First-principles data

Measurements on BaTiO3 (Pm-3m) find a volume of 12.86 Å³/atom (diffraction). We ran DFT-PBEsol on cubic BaTiO3 and found that its atomic volume is 13 Å³ per atom.
We ran DFT-PBEsol on Sr2HfFeO6 (#123) (remark: doubtful) and found that its net spin moment is 0.3 Bohr magnetons per atom.
When InAlSe3 (C2/m) (+4.5% uniaxial strain along [100]) is calculated with SevenNet-0 (machine-learned potential), the strain energy Es is 3.850 meV per atom and the uniaxial stress (tension positive) is 1.111 GPa.
We ran RPBE on CuMgSe2 (#160) (uniaxial [0001] strain of -2%) and found that its atomic volume is 25 Å³ per atom.
When LaP5 (#11) (+1.5% isotropic strain within the (001) plane) is calculated with DFT-PBEsol (remark: doubtful: this method may have relaxed the cell to another structure than the given one), the computed VBM–CBM gap is 0.0 eV.
We ran SevenNet-0 (machine-learned potential) on Ba2CaHf3O9 (#164) and found that its bulk modulus B0 is 165 GPa.
When PbSn2C3 (P3m1) (-2% uniaxial strain along [0001]) is calculated with DFT-PBEsol (remark: doubtful: the gap is so narrow that the bands may be crossed or inverted), the computed VBM–CBM gap is 0.1 eV.
We ran DFT-PBEsol on ordered In0.25Ga0.75N (#115) (+2.4% isotropic strain within the (001) plane) (remark: without LO-TO splitting) and found that its maximum zone-center phonon frequency (no LO-TO splitting) is 635 cm⁻¹.
We ran DFT-PBE on VMoN2 (#123) (P = 9 GPa) and found that its atomic volume is 9 Å³ per atom.
When Sb2FeAlO6 (#12) is calculated with MACE-MPA-0 (machine-learned potential), the atomic volume is 12 Å³ per atom.
We ran DFT (LDA) on SnSi2Ge3 (#44) (uniaxial [010] strain of -2%) (remark: without LO-TO splitting) and found that its maximum zone-center phonon frequency (no LO-TO splitting) is 412 cm⁻¹.
We ran PET-OMat-S (machine-learned potential) on InNbO2Te2 (#4) (uniaxial [001] strain of +2%) and found that its strain energy Es is 1.064 meV per atom and its uniaxial stress (tension positive) is 0.767 GPa.
As measured, InS (Pnnm) has a formation enthalpy of -133.9 kJ/mol (298 K). When InS (#194) (P63/mmc symmetry prior to optimization) is calculated with PET-OMat-S (machine-learned potential) (remark: doubtful: it includes the strain energy of another functional's geometry), the formation energy per atom is -0.5 eV/atom.
We ran DFT-PBEsol on CoBi2FeO6 (#12) (remark: doubtful) and found that its largest single-site spin moment (m_max) is 2.656 Bohr magnetons.
We ran PET-MAD-S 1.6 (machine-learned potential) on Cs2PbO3 (#36) (uniaxial strain ∥ [001]: +2%, transverse dimensions constant) and found that its strain energy Es is 2.575 meV per atom and its uniaxial stress (tension positive) is 1.813 GPa.
We ran DFT (LDA) on ordered GaP0.5As0.5 (#156) (-1.5% isotropic strain within the (0001) plane) and found that its atomic volume is 20 Å³ per atom.
We ran WC on Zr2TaCo3 (Cm) (on the lattice of Ti2TaCo3) and found that its density of states N(E) averaged over approximately EF ± 0.4 eV is 0.801 states/eV per atom.
We ran DFT-PBEsol on LiBiS3 (R-3c) (remark: without LO-TO splitting) and found that its maximum zone-center phonon frequency (no LO-TO splitting) is 405 cm⁻¹.
We ran EAM (force field) on Ta2WMo2 (#12) and found that its atomic volume is 17 Å³ per atom.
When Dy5Co2In4 (#55) is calculated with DFT-PBE, the atomic volume is 23 Å³ per atom.
When Li2TiO3 (#15) is calculated with mBJ, the computed smallest direct gap is 3.667 eV.
When CuAl (R-3m) is calculated with DFT (LDA), the density of states N(E) averaged over approximately EF ± 0.2 eV is 0.311 states/eV per atom.
We ran DFT-PBEsol on TiNbSi4 (#22) (uniaxial strain ∥ [001]: +1.5%, transverse dimensions constant) and found that its computed VBM–CBM gap is 0.0 eV.
In experiments on unstrained LiMnO2 (Pmmn), the volume is 9.23 Å³/atom (diffraction). When orthorhombic LiMnO2 (+1% isotropic strain within the (010) plane) is calculated with DFT-PBEsol, the atomic volume is 9 Å³ per atom.
We ran DFT-PBEsol on WO2 (P42/mnm) (on the lattice of MnO2) (remark: doubtful) and found that its density of states N(E) averaged over approximately EF ± 0.2 eV is 0.478 states/eV per atom.
We ran PBE+U on LiFe5O4F8 (#65) and found that its atomic volume is 11 Å³ per atom.
We ran PET-MAD-S 1.6 (machine-learned potential) on ordered Ge0.3Si0.7 (#44) (+1.6% equibiaxial strain in (001), other strain components zero) and found that its strain energy Es is 6.092 meV per atom and its average in-plane stress (tensile positive) is 2.822 GPa.
Measurements on CsPbF3 (Pm-3m) find a density of 6 g/cm³. We ran DFT-PBE on CsPbF3 (#140) and found that its mass per unit volume is 5.698 g/cm^3, its average nearest-neighbor distance ⟨dNN⟩ is 2.602 Å, its a-axis lattice constant is 6.855 Å, its unit cell dimension c is 9.852 Å and its shortest interatomic distance involving Pb is 2.463 Å.
We ran MACE-MPA-0 (machine-learned potential) on Sn2GeSiO8 (Cmmm) (+2.4% uniaxial strain along [001]) and found that its atomic volume is 11 Å³ per atom.
When MgZnO2 (P-3m1) is calculated with DFT-r2SCAN, the formation energy per atom is -2.3 eV/atom.
When AgBiSCl2 (Cmcm) is calculated with DFT (LDA) (remark: doubtful: it includes the strain energy of another functional's geometry), the formation energy per atom is -0.7 eV/atom.
When Hf4WSi5 (#166) (P = 12 GPa) is calculated with PW91, the density of states N(E) averaged over approximately EF ± 0.2 eV is 0.310 states/eV per atom.